First-principles data

PET-OMAD-S (machine-learned potential) predicts that a neutral missing Si atom (v_Si) (site 7 of 9) in GeSi3 (P1, #1) (in the silicon-rich limit, using a cell of 24 atoms) has a formation enthalpy of 2.47 eV.
PBEsol predicts that the (11-20) surface of Ti2CO (R-3m) (9.0 Å film) has a work function of 3.28 eV.
MACE-MPA-0 (machine-learned potential) predicts that TiW (Pm-3m) has an atomic volume of 15.9 A^3/atom.
rev-vdW-DF2 gives a sheet of Sc2Ge2S5 (P-3m1) (1 layer) a formation energy from the elements of -1.24 eV/atom.
rVV10 predicts that a neutral Cd-on-Sn antisite defect (Cd_Sn) (site 3 of 5) in CdSn5S6 (Pm, #6) (24 atoms per supercell) has a calculated largest eigenvalue gap in the neighborhood of the Fermi level of 0.657 eV and a calculated ε(lowest unoccupied) − ε(highest occupied) of 0.657 eV.
PBE gives a neutral missing Sn atom (v_Sn) (site 3 of 3) in Sn3Ge5 (P3m1, #156) (in the tin-rich limit, using a cell of 32 atoms) (remark: doubtful) a formation enthalpy of 2.10 eV.
PBE predicts that the (100) surface of W2Ga5 (P4/mbm) (13.6 Å film) has a work function of 4.57 eV.
PBE predicts that the (010) surface of ScInAlN3 (Imm2) (8.9 Å film) has an IP of 4.31 eV.
PBEsol predicts that Ru incorporated on the Co sublattice (Ru_Co) in VCoNiSi3 (R3m, #160) (25% Ru doping) has a calculated ε(lowest unoccupied) − ε(highest occupied) of 0.000 eV.
HSE06 gives the (110) surface of 3C-SiC (F-43m) (7.7 Å film, hydrogen-capped) an electron affinity (EA) of 2.74 eV.
PBEsol predicts that Bi substituting for S (site 2 of 5) in CdHg5S5Se (P3m1) (6.67% Bi) (remark: doubtful: the moment doesn't fit the electron count, so bands are partly filled on this k-mesh) has a net spin magnetization integrated over the cell of 0.778 Bohr magnetons and a highest spin moment of any atom of 0.192 Bohr magnetons.
PBEsol gives Mo incorporated on the vanadium sublattice (Mo_V) in cobalt(II) metavanadate (C2/m, #12) (1/6 substitution) a calculated ε(lowest unoccupied) − ε(highest occupied) of 0.000 eV.
PBE predicts that the CdZn2Se3 (10-10) surface (P63mc, #186) (3.5-Å-thick slab) (remark: doubtful: it includes the strain energy of another functional's geometry) has a γ_surf of 0.27 J/m².
PBE gives a neutral H interstitial in ferroelectric LiTaO3 (R3c) (40-atom cell, from the pure elements) (remark: doubtful: it includes the strain energy of another functional's geometry) a formation enthalpy of 1.59 eV.
PET-OMat-S (machine-learned potential) predicts that Co2Cu2Al (I4/mmm, #139) has a polycrystalline shear modulus in the Voigt-Reuss-Hill approximation of 54.62 GPa, a Young's modulus (Voigt–Reuss–Hill average) of 147.0 GPa, a C11 of 194.9 GPa, a C12 of 139.1 GPa, a C13 of 151.9 GPa and a C33 of 160.8 GPa.
PBEsol predicts that the SnSiGe2 (11-20) surface (R3m, #160) (H-passivated thin film, t = 8.2 Å) has a calculated bandgap energy of 1.00 eV.
RPBE gives TaMoS3Te (P3m1) (remark: doubtful) a density of states within about 0.4 eV of the Fermi energy of 0.373 states/eV per atom.
r2SCAN predicts that rhombohedral lanthanum oxide fluoride has a formation energy from the elements of -4.16 eV/atom. Experimentally, it has a formation enthalpy of -4.184 eV/atom (powder, 298 K, oxide melt drop solution calorimetry).
r2SCAN predicts that a neutral missing O atom (v_O) in ZnCdC2O6 (R-3, #148) (pure-element reservoirs, 40-atom supercell) has a formation enthalpy of 4.55 eV.
PBEsol predicts that the GeSiCSn (11-20) surface (R3m, #160) (3.8-Å-thick slab) has an IP of 4.82 eV.
LDA gives HfTiSi2 (Pmn21, #31) (remark: doubtful: it includes the strain energy of another functional's geometry) a formation energy from the elements of -0.87 eV/atom.
SCAN gives Pd2GeSi (Pmn21, #31) a density of states within about 0.4 eV of the Fermi energy of 0.261 states/eV per atom.
PBEsol predicts that a (111) slab of ruthenium metal (approx. thickness 11 Å, Rh instead of the outermost Ru) has a work function of 5.05 eV.
HSE06 predicts that an isolated sheet of SiGeC2 has a calculated bandgap energy of 3.10 eV.